Simulation summary

Calculations on InZr2S3 (space group P-3m1, #164) with PBE+SOC yield an electronic DOS in a window of about ±0.2 eV centered on the Fermi energy of 0.479 states/eV per atom.
Calculations on VTi6Sc (space group P-6m2, #187) with GGA-PBE yield an electronic DOS in a window of about ±0.2 eV centered on the Fermi energy of 1.143 states/eV per atom.
As measured, Ni0.5Pt0.5 (alloy, Fm-3m) has an ordered moment of 0.28 μB (for Ni, magnetic diffuse neutron scattering). With GGA-PBEsol, we obtain for PtNi (space group R-3m, #166) an electronic DOS in a window of about ±0.2 eV centered on the Fermi energy of 1.473 states/eV per atom, an average band velocity magnitude at E_F of 3.355 10⁵ m/s, an electron spin polarization in an energy window around E_F of -64.04 %, a highest spin magnetic moment among all atomic sites of 0.775 Bohr magnetons, a free-carrier plasma energy averaged over all directions of 7.056 eV and an ab-plane unscreened plasma frequency of 7.486 eV.
With GGA-PBEsol, we obtain for MgLi7 (space group P-6m2, #187) (+0.8% equibiaxial strain in (0001)) an electronic DOS in a window of about ±0.2 eV centered on the Fermi energy of 0.494 states/eV per atom.
With GGA-PBE, we obtain for Ni3Pd2Fe4Mn (space group P4mm, #99) an electronic DOS in a window of about ±0.2 eV centered on the Fermi energy of 0.778 states/eV per atom, an electron spin polarization in an energy window around E_F of -54.52 % and a highest spin magnetic moment among all atomic sites of 3.514 Bohr magnetons.
Calculations on GaAgRe2 (space group P4/mmm, #123) with GGA-PBE yield an electronic DOS in a window of about ±0.2 eV centered on the Fermi energy of 0.905 states/eV per atom and an average band velocity magnitude at E_F of 4.403 10⁵ m/s.
With optB88-vdW, we obtain for TiMnPb2Si2 (space group C2/m) an electronic DOS in a window of about ±0.2 eV centered on the Fermi energy of 0.712 states/eV per atom, an electron spin polarization in an energy window around E_F of -25.29 % and a highest spin magnetic moment among all atomic sites of 3.510 Bohr magnetons.
Calculations on a sheet of Ca2CuO2Br2 with GGA-PBEsol yield an electronic DOS in a window of about ±0.2 eV centered on the Fermi energy of 0.118 states/eV per atom.
With GGA-PBE, we obtain for Ti2P2As3I3 (space group Cm) an electronic DOS in a window of about ±0.2 eV centered on the Fermi energy of 0.404 states/eV per atom.
With GGA-PBEsol, we obtain for MoHfN (space group P3m1, #156) an electronic DOS in a window of about ±0.2 eV centered on the Fermi energy of 0.308 states/eV per atom, an average band velocity magnitude at E_F of 5.748 10⁵ m/s, a free-carrier plasma energy averaged over all directions of 4.550 eV, an ab-plane unscreened plasma frequency of 4.438 eV, an intraband plasma frequency ω_p (E ∥ c) of 4.768 eV and an orientation-averaged ρλ product of 14.31 10⁻¹⁶ Ω m².
With LAK, we obtain for Ga4NSb3 (space group Amm2, #38) (cell parameters taken from In4NSb3) an electronic DOS in a window of about ±0.2 eV centered on the Fermi energy of 0.321 states/eV per atom.
Calculations on AlGaNAs (space group P3m1, #156) (cell parameters taken from GaAlNP) with PBEsol+D3(BJ) yield an electronic DOS in a window of about ±0.2 eV centered on the Fermi energy of 0.071 states/eV per atom.
Calculations on rock-salt HfC (space group Fm-3m, #225) (uniaxial strain ε = +0.5% along [001]) with AM05 yield an electronic DOS in a window of about ±0.2 eV centered on the Fermi energy of 0.144 states/eV per atom, an energy relative to the unstrained structure of 0.486 meV atom⁻¹ and a σ (uniaxial, tension positive) of 2.521 GPa.
With AM05+SOC, we obtain for rock-salt LuS (space group Fm-3m, #225) an electronic DOS in a window of about ±0.2 eV centered on the Fermi energy of 0.400 states/eV per atom and an average band velocity magnitude at E_F of 9.464 10⁵ m/s.
With GGA-PBEsol, we obtain for VInBa2O6 (space group P4/mmm, #123) an electronic DOS in a window of about ±0.2 eV centered on the Fermi energy of 0.084 states/eV per atom.
Calculations on In4Se3S (space group Pm-3m, #221) (+3% [111] uniaxial strain, lateral dimensions fixed) with DFT-LDA yield an electronic DOS in a window of about ±0.2 eV centered on the Fermi energy of 0.517 states/eV per atom and a σ (uniaxial, tension positive) of 2.392 GPa.
Experimentally, Cu (Fm-3m) at ambient pressure has a melting point of 1356 K (secondary reference point). Calculations on Cu (under 16 GPa pressure) with GGA-PBEsol yield an electronic DOS in a window of about ±0.2 eV centered on the Fermi energy of 0.281 states/eV per atom, an average band velocity magnitude at E_F of 11.23 10⁵ m/s and a melting point of 1963 K.
With DFT-LDA, we obtain for Pd5Ge2Si3 (space group C2/m, #12) (under 6 GPa pressure) (remark: doubtful: the average over energy may be far from the value at the Fermi level itself, and can even change the other way) an electronic DOS in a window of about ±0.2 eV centered on the Fermi energy of 0.321 states/eV per atom.
Calculations on Fe2OTe (space group R-3m, #166) with MS2 (remark: not the ground state) yield an electronic DOS in a window of about ±0.2 eV centered on the Fermi energy of 0.789 states/eV per atom, an average band velocity magnitude at E_F of 2.972 10⁵ m/s, an electron spin polarization in an energy window around E_F of -52.60 % and a highest spin magnetic moment among all atomic sites of 2.984 Bohr magnetons.
With GGA-PBEsol, we obtain for Si3C (space group P-3m1, #164) an electronic DOS in a window of about ±0.2 eV centered on the Fermi energy of 0.274 states/eV per atom.
Calculations on GaInNSb (space group P3m1, #156) (-3% equibiaxial strain in (0001)) with DFT-LDA yield an electronic DOS in a window of about ±0.2 eV centered on the Fermi energy of 0.276 states/eV per atom and a mean in-plane stress (negative in compression) of -4.094 GPa.
Calculations on CuPtOSe (space group R3m, #160) (-0.5% equibiaxial strain in (10-10)) with GGA-PBEsol yield an electronic DOS in a window of about ±0.2 eV centered on the Fermi energy of 0.627 states/eV per atom, an energy relative to the unstrained structure of 0.288 meV atom⁻¹ and a mean in-plane stress (negative in compression) of -0.717 GPa.
Calculations on a two-dimensional (2D) nanosheet of MoWTe2S2 (biaxial strain ε_∥ = +1.2%) with optB88-vdW yield an electronic DOS in a window of about ±0.2 eV centered on the Fermi energy of 0.344 states/eV per atom, an energy relative to the unstrained structure of 4.256 meV atom⁻¹ and an avg. in-plane σ_2D (tension > 0) of 1.489 N/m.
In experiments on CrN (Fm-3m), the ordered moment is 2.4 μB (for Cr, in the orthorhombic phase below the Néel point, by neutron diffraction). With WC, we obtain for rock-salt CrN (space group Fm-3m, #225) (remark: not the ground state) an electronic DOS in a window of about ±0.2 eV centered on the Fermi energy of 1.200 states/eV per atom, an average band velocity magnitude at E_F of 2.414 10⁵ m/s, an electron spin polarization in an energy window around E_F of 58.64 % and a highest spin magnetic moment among all atomic sites of 1.815 Bohr magnetons.